Al2In2P3As in R3m, +3% biaxial strain in the (0001) plane, other dimensions held / HSE06 / softest optical mode frequency at q = 0 (negative if unstable) 46.81 cm⁻¹
KCsS in R-3m / LDA (remark: without LO-TO splitting) / maximum zone-center phonon frequency (no LO-TO splitting) 193 cm⁻¹
ZnRhTi in P-3m1 / PBEsol / volume 14 Å³ per atom
orthorhombic tridymite (SiO2) in C2221, +0.8% uniaxial strain along [100] / r2SCAN / volume 15 Å³ per atom [experiment: unstrained SiO2 (C2221): volume 15.08 Å³/atom (diffraction)]
Si2SnGe in Cc / GFN1-xTB (tight binding) / volume 25 Å³ per atom
AlY3O in Pm-3m / LDA / volume 20 Å³ per atom
antifluorite Li2Te, -1% biaxial strain in the (001) plane / r2SCAN+D3(BJ) / softest optical mode frequency at q = 0 (negative if unstable) 272.6 cm⁻¹ / one-third of the trace of the high-frequency dielectric tensor 4.624 / n∞ (orientational average) 2.150 / birefringence Δn (ne − no) 0.008
AlGaP2 in Pmc2_1 / LDA / E_f -0.5 eV per atom